Calculated properties

DFT (PBE) gives monoclinic platinum palladium nickel germanide Pt<sub>2</sub>PdNiGe<sub>4</sub> (Pm) (under 3 GPa pressure) a longest distance from Ge to its first shell of neighbours of 2.906 Å and a change in volume of -2.080 %.
DFT (PBE) predicts that cubic tantalum monoboride (Fm-3m) has a theoretical band gap of 0.00 eV. Experimentally, TaB (Cmcm) has a band gap of 0 eV (a metal, no gap).
optB88-vdW predicts that alpha-GeTe (R3m) has a volume of 28.5 Å³/atom. In experiments on GeTe (Fm-3m), the volume is 26.81 Å³/atom (diffraction).
DFT (r2SCAN) predicts that MgPbBi2 (P4/mmm) (+2.4% biaxial strain in the (001) plane) (remark: doubtful) has a mean Fermi velocity of 9.184 10⁵ m/s.
DFT (PBE) predicts that ε-FeSi (P213) (-3% uniaxial strain along [001]) has a density of 6.424 g/cm³, a mean distance to the nearest neighbour of 2.269 Å, a shortest distance from Si to its first shell of neighbours of 2.269 Å, a longest distance from Si to its first shell of neighbours of 2.779 Å and a mean transverse strain of 0.833 %. Measurements on unstrained FeSi (ε (cubic), P213) find a density of 6.2 g/cm³ (300 K).
DFT (PBEsol) gives rhombohedral scandium gallium magnesium oxide ScGaMgO<sub>4</sub> (R3m) an electron effective mass of 0.41 m_e.
HSE06@PBE predicts that monoclinic lithium tantalum niobium oxide Li<sub>2</sub>TaNbO<sub>6</sub> (C2) (under biaxial strain of +1.5% in the (001) plane) has a theoretical band gap of 5.74 eV.
DFT (LDA) predicts that cubic tetranickel nitride has a density of states at the Fermi level of 1.569 states/eV per atom, a spin polarisation near the Fermi level of -41.91 % and a largest spin moment on one atom of 0.631 μB.
hybrid DFT (HSE06) gives an ultrathin sheet of tin monosulfide an ionization potential of 4.76 eV.
TPSS gives a sheet of MoO3 (-0.8% biaxial strain in its plane) an ionization potential of 8.51 eV.
GFN1-xTB (tight binding) gives hexagonal indium gallium arsenide InGa<sub>2</sub>As<sub>3</sub> (P6<sub>3</sub>mc) a volume of 24.6 Å³/atom.
r²SCAN+rVV10 predicts that trigonal PbWS<sub>3</sub>Se (P3m1) has a theoretical band gap of 0.00 eV.
DFT (r2SCAN) predicts that Li4GeCO6 (C2) (at 8 GPa) has a lattice constant b of 5.220 Å, a lattice constant c of 5.364 Å, a density of 3.270 g/cm³, a mean distance to the nearest neighbour of 1.616 Å, a shortest distance from O to its first shell of neighbours of 1.260 Å and a longest distance from O to its first shell of neighbours of 1.906 Å.
AM05 gives orthorhombic BSi<sub>2</sub>N (Pmm2) a volume of 10.8 Å³/atom.
DFT (PBEsol) gives Cs2LiVS4 (Fddd) (+2.4% uniaxial strain along [010]) a hole mass (harmonic mean over directions) of 2.127 m_e, an energy relative to the unstrained cell of 0.782 meV/atom and a uniaxial stress, positive in tension of 0.395 GPa.
DFT (PBE) predicts that PbTiO3 (R3m) has a formation energy of -2.32 eV/atom. Experiment gives PbTiO3 (P4mm) a formation enthalpy of -1195 kJ/mol (298 K).
PBE+D3(BJ) gives trigonal InGa<sub>3</sub>SeS<sub>3</sub> (P3m1) (remark: doubtful) a mean electronic relative permittivity of 6.995.
DFT (LDA) predicts that rhombohedral Cs<sub>2</sub>TeCl<sub>3</sub>I<sub>3</sub> (R3m) (remark: doubtful: it includes the strain energy of another functional's geometry) has a formation energy of -1.55 eV/atom.
DFT (PBEsol) gives Ga4As3P (Cm) a volume of 22.0 Å³/atom.
DFT (PBE) predicts that an ultrathin sheet of strontium bismuth oxide SrBi<sub>2</sub>O<sub>4</sub> (in-plane ε<sub>xx</sub> = ε<sub>yy</sub> = +1.5%) has an electron effective mass of 0.75 m_e.
DFT (PBEsol) predicts that hexagonal silica (P6<sub>3</sub>22) (under biaxial strain of -1.2% in the (0001) plane) has a volume of 15.5 Å³/atom. Experimentally, unstrained SiO2 (P3221) has a volume of 13.03 Å³/atom (diffraction).
DFT (PBE) gives TiSiO4 (Cmmm) (+1.6% biaxial strain in the (001) plane, other dimensions held) (remark: without LO-TO splitting) a highest zone-center phonon of 790 cm-1.
CHGNet 0.3.0 (machine-learned potential) predicts that tetragonal NaBi intermetallic (P4/mmm) (under 0.5 GPa pressure) (remark: without LO-TO splitting) has a highest zone-center phonon of 111 cm-1.
DFT (PBE) predicts that zinc blende SiGe (ε<sub>biax</sub> = +1% in the (001) plane, all other strains zero) (remark: without LO-TO splitting) has a highest zone-center phonon of 390 cm-1. In the lab, Si0.5Ge0.5 (diamond-type random alloy, Fd-3m) shows a highest zone-centre phonon of 490 cm⁻¹ (film, 300 K, Raman scattering).
PBE+D3(BJ) predicts that TiSTe (P63mc) (on the lattice of MoSTe) has a theoretical band gap of 0.00 eV.
DFT (PBE) predicts that monoclinic titanium vanadium oxide Ti<sub>3</sub>VO<sub>8</sub> (Cm) (under biaxial strain of -0.5% in the (001) plane) has a magnetic moment of 0.08 μB/atom.
HSE06@PBE predicts that monoclinic Sn<sub>2</sub>SiS<sub>4</sub> (P2<sub>1</sub>/c) (uniaxial [010] strain of +1.5%) has a theoretical smallest direct gap of 2.627 eV. In the lab, unstrained Sn2SiS4 (monoclinic, P21/c) shows a band gap of 2.0 eV.
PET-OMAD-S (machine-learned potential) gives an ultrathin sheet of GeBiSbS<sub>4</sub> (in-plane ε<sub>xx</sub> = ε<sub>yy</sub> = +0.8%) an energy relative to the unstrained cell of 0.796 meV/atom and a mean in-plane stress, positive in tension of 0.881 N/m.
DFT (PBEsol) predicts that fluorite-type AuGa<sub>2</sub> has an elastic constant C44 of 26.04 GPa, a Poisson's ratio (Hill average) of 0.399, a longitudinal speed of sound in a polycrystal of 3.356 km/s, a transverse speed of sound in a polycrystal of 1.374 km/s and an elastic Debye temperature of 174.2 K. In experiments on it, the Debye temperature is 140 K (from 197Au recoil-free fraction, Mössbauer recoil-free fraction).
DFT (PBE) predicts that trigonal tantalum zirconium nitride TaZrN<sub>2</sub> (P3m1) has a formation energy of -0.97 eV/atom.
rSCAN gives monoclinic Fe<sub>4</sub>CoNi intermetallic (Pm) (remark: doubtful: it includes the strain energy of another functional's geometry) a formation energy of -0.06 eV/atom.
DFT (PBE) predicts that tetragonal potassium tantalum niobium oxide K<sub>2</sub>TaNbO<sub>6</sub> (P4/mmm) (remark: doubtful: it includes the strain energy of another functional's geometry) has a formation energy of -2.56 eV/atom.